| compound | space group | system | method | result | experiment |
|---|---|---|---|---|---|
| Fe<sub>3</sub>Sn | P6<sub>3</sub>/mmc | - | TASK | D(E) averaged from about 0.4 eV below to about 0.4 eV above E<sub>F</sub> 0.488 states/eV per atom; electron spin polarization in an energy window around E<sub>F</sub> -34.88 %; largest local magnetic moment (spin contribution) 2.738 μ_B | ordered moment 2.2 μB (for Fe, saturation magnetisation) |
| RuIr<sub>2</sub>NiAl<sub>4</sub> | P4mm | (110)-oriented surface, 4.2 Å film | r²SCAN | γ<sub>surf</sub> 2.3 J/m2 | - |
| Ru<sub>2</sub>Al<sub>3</sub> | I4/mmm | Fe replacing Al (next to 6 Al and 8 Ru), 1 in 15 | r²SCAN | substitution energy 1.5 eV | - |
| NbRu<sub>2</sub>Cu | P4/mmm | neutral Ru on the Cu site, 32-atom cell, from the pure elements | r²SCAN | formation enthalpy -0.3 eV | - |